DFT results

1. cubic perovskite SrFeO3 (Pm-3m, #221): r²SCAN theoretical band gap E_g 0.00 eV; vs measured: SrFeO3 (Pm-3m): band gap 0.0 eV (film, ellipsometry)